GdTe3 (Cmcm): calculated and measured properties

Formation energy: calculated: rVV10 -0.931 eV/atom; optB88-vdW -0.985 eV/atom; r2SCAN+rVV10 -1.091 eV/atom; optB86b-vdW -0.991 eV/atom | measured: -385.9 kJ/mol, or -0.9999 eV/atom (formation enthalpy, 298 K, EMF of concentration cells against a GdTe electrode)